Calculated properties

Calculations on trigonal Ta$_{2}$WMoN$_{4}$ (P3m1) (at 8 GPa) with PBEsol+DMFT yield a maximum dynamically screened moment of a d shell in the paramagnetic state of 0.117 Bohr magnetons, a max. instantaneous d moment of 1.646 Bohr magnetons and a m*/m$_{band}$ of 1.051.
With PBEsol+D3(BJ), we obtain for triclinic C$_{14}$H$_{14}$Cl$_{2}$HgN$_{2}$O (P-1) (remark: doubtful) an electron band mass of 4.37 m_0.
Calculations on tetragonal Mn$_{4}$VFeSi$_{2}$N$_{2}$ (I422) with GGA-PBEsol (remark: doubtful) yield a ΔE$_{f}$ of -0.5 eV/atom.
With HISS, we obtain for tetragonal FeCo$_{2}$Ni (I-4m2) (+1.6% biaxial strain in the (001) plane, other dimensions held) a calculated energy gap of 0.0 eV.
In the lab, unstrained C6H6BFO2 (P21/c) shows a volume of 10.13 Å³/atom (294 K, diffraction). With r2SCAN+D3(BJ), we obtain for C6H6BFO2 (P21/c) (+2% biaxial strain in the (010) plane) an atomic volume of 10 Å^3/atom.
Calculations on rhombohedral LiCoSe$_{2}$ (R-3m) with RPA@PBEsol (remark: doubtful: it includes the strain energy of another functional's geometry) yield a ΔE$_{f}$ of -0.7 eV/atom.
With rVV10, we obtain for monoclinic C$_{8}$H$_{5}$NiS$_{5}$ (P2$_{1}$) (remark: without LO-TO splitting) a highest optical phonon frequency at Γ of 3169 cm⁻¹.
Calculations on tetragonal CaPbTe$_{2}$ (P4/mmm) with WC yield a calculated minimum direct band gap of 0.912 eV.
With GGA-PBEsol, we obtain for monoclinic CuGeSiP$_{3}$ (Cm) (-1.5% biaxial strain in the (100) plane) a density of states within about 0.4 eV of the Fermi energy of 0.197 states/eV per atom, a ΔE vs. the undeformed cell of 4.595 meV atom⁻¹ and a half-trace of the in-plane stress tensor (compression negative) of -2.701 GPa.
Calculations on cubic YIn$_{3}$N$_{4}$ (Pm-3m) with GGA-PBEsol yield an atomic volume of 13 Å^3/atom.
Calculations on orthorhombic In$_{5}$GaSb$_{6}$ (C222) with rMS-RPBEl yield an atomic volume of 35 Å^3/atom.
With r2SCAN+D3(BJ), we obtain for monoclinic ZrPtS$_{4}$ (P2/m) a direction-averaged hole mass m$_{h}$ (harmonic mean) of 0.645 m_0.
Calculations on La3Pt3Bi4 (I-43d) (-1% biaxial strain in the (001) plane) with r²SCAN yield a density of states within about 0.4 eV of the Fermi energy of 0.760 states/eV per atom, a ΔE vs. the undeformed cell of 1.643 meV atom⁻¹ and a half-trace of the in-plane stress tensor (compression negative) of -1.019 GPa.
With GGA-PBEsol, we obtain for monoclinic Co$_{2}$Cu$_{3}$Pt$_{3}$ (Pm) (on the lattice of Co2Cu3Ni3) a density of states within about 0.2 eV of the Fermi energy of 0.881 states/eV per atom, an electron spin polarization in an energy window around E$_{F}$ of -44.92 % and a highest spin magnetic moment among all atomic sites of 1.505 Bohr magnetons.
With SG4, we obtain for C2H8CdI2N4Te2 (P21/c) a direction-averaged hole mass m$_{h}$ (harmonic mean) of 2.255 m_0.
Calculations on tetragonal Zr$_{4}$TiMg$_{5}$ (P4/mmm) (+2% biaxial strain in the (001) plane) with r²SCAN yield a lattice constant a of 3.551 angstrom, a c of 17.01 angstrom, a density ρ of 4.136 g/cm³, an average nearest-neighbor distance of 3.021 angstrom, a min. Ti–1NN distance of 2.953 angstrom and a longest Ti–neighbour distance in the first coordination sphere of 2.953 angstrom.
With r²SCAN, we obtain for orthorhombic La$_{2}$Ni$_{3}$ (Cmce) (+2% uniaxial strain along [001], other dimensions held) an average nearest-neighbor distance of 2.660 angstrom, a min. Ni–1NN distance of 2.482 angstrom and a longest Ni–neighbour distance in the first coordination sphere of 2.521 angstrom.
With GLLB-SC, we obtain for trigonal AuAgCl$_{6}$ (P312) a calculated minimum direct band gap of 1.098 eV.
Calculations on tetragonal EuCu$_{2}$Ga$_{2}$ (P4/nmm) with HSE yield a bulk modulus B$_{0}$ of 64 GPa.
Calculations on orthorhombic Co$_{2}$NiRuAl$_{4}$ (Pmm2) with GGA-PBEsol yield a density of states within about 0.2 eV of the Fermi energy of 0.365 states/eV per atom, an electron spin polarization in an energy window around E$_{F}$ of 6.20 %, a VRH shear modulus G of 116.8 GPa, a modulus of elasticity (Hill average) of 291.9 GPa, a highest spin magnetic moment among all atomic sites of 0.190 Bohr magnetons and a Poisson's ratio (Voigt–Reuss–Hill average) of 0.249.
Calculations on tetragonal TaIr$_{3}$Al$_{2}$ (P4/mmm) with r²SCAN yield a ΔE$_{f}$ of -1.0 eV/atom.
With GGA-PBEsol, we obtain for cubic YPtAu$_{4}$ (F-43m) a ΔE$_{f}$ of -0.4 eV/atom.
Calculations on HfZrNi2Si4 (P4mm) (at 2 GPa) with r²SCAN yield a volume strain ε$_{V}$ of -1.348 %.
Calculations on orthorhombic FeNi$_{7}$B$_{4}$ (Cmm2) with OFR2 yield a density of states within about 0.4 eV of the Fermi energy of 0.680 states/eV per atom, an electron spin polarization in an energy window around E$_{F}$ of -12.91 % and a highest spin magnetic moment among all atomic sites of 1.945 Bohr magnetons.
With GGA-PBEsol, we obtain for In2Se (P63/mmc) a ΔE$_{f}$ of -0.3 eV/atom.
Calculations on Ga2Se3 (Pnma) (on the lattice of Sb2Se3) with r2SCAN+rVV10 yield a median ħω of optical transitions of 4.648 eV.
With r²SCAN, we obtain for monoclinic ZrPt$_{2}$Se$_{6}$ (C2/m) (remark: doubtful: it includes the strain energy of another functional's geometry) a ΔE$_{f}$ of -0.8 eV/atom.
With HSE, we obtain for tetragonal Fe$_{3}$Pt$_{2}$Pd (P4/mmm) (spins parallel) a density of states within about 0.4 eV of the Fermi energy of 0.422 states/eV per atom, an electron spin polarization in an energy window around E$_{F}$ of -49.32 % and a highest spin magnetic moment among all atomic sites of 3.441 Bohr magnetons.
Calculations on trigonal BaGd$_{2}$Se$_{3}$ (P-3m1) (on the lattice of BaLa2Se3) with GGA-PBEsol yield a calculated energy gap of 0.0 eV.
With HSE, we obtain for trigonal Ca$_{3}$Ga$_{3}$Si$_{2}$SbO$_{14}$ (P321) (remark: doubtful) a direction-averaged hole mass m$_{h}$ (harmonic mean) of 4.139 m_0.
Calculations on Sc5Hf3C8 (R-3m) with GGA-PBEsol (remark: without LO-TO splitting) yield a highest optical phonon frequency at Γ of 613 cm⁻¹.
Calculations on monoclinic Ni$_{3}$Si$_{4}$ (C2/m) (+1.2% biaxial strain in the (010) plane) with r²SCAN yield an atomic volume of 13 Å^3/atom.